At the PET-MAD-S 1.6 (machine-learned potential) level, stannite copper cadmium tin selenide shows an atomic volume of 24.6 Å³/atom. Measurements on it find a volume of 24.26 Å³/atom (diffraction).
According to PBEsol, the scandium aluminum nitride ScAlN₂ (space group #166) (under 2.5 GPa pressure) has an atomic volume of 9.6 Å³/atom.
At the MACE-MPA-0 (machine-learned potential) level, S₃SeTe₃Y₄ (space group #5) shows an atomic volume of 28.6 Å³/atom.
At the HSE06 level, the cadmium mercury magnesium telluride CdHg₂MgTe₄ (space group #82) shows an atomic volume of 34.9 Å³/atom.
According to PBEsol, Zr₂Co₂Ag intermetallic (space group #71) has an atomic volume of 16.0 Å³/atom.
According to optB88-vdW, Se₃TeW₂ (space group #156) has an atomic volume of 22.8 Å³/atom.
According to PET-OMAD-S (machine-learned potential), the indium gallium phosphide In₂Ga₃P₅ (space group #160) has an atomic volume of 22.2 Å³/atom.
According to r²SCAN, chalcopyrite AgAlS2 (space group I-42d) has an atomic volume of 21.2 Å³/atom. In experiments on it, the volume is 20.80 Å³/atom (diffraction).
At the r2SCAN+rVV10 level, W₂Mo₄CoRu₃ intermetallic (space group #38) shows an atomic volume of 14.8 Å³/atom.
At the SevenNet-l3i5 (machine-learned potential) level, double perovskite Ba₂INaO₆ shows an atomic volume of 15.2 Å³/atom.
At the r²SCAN level, WAu₄ intermetallic (space group #166) shows an atomic volume of 17.1 Å³/atom.
At the r²SCAN level, the iridium silicide Ir₂Si (space group #189) shows an atomic volume of 13.9 Å³/atom.